Benchmark for ZnC2O4N4H6 (Pc)

### Volume
| source | value | notes |
|---|---|---|
| r²SCAN+rVV10 | 8.17 Å³/atom | calculated |
| measured | 8.71 Å³/atom | diffraction |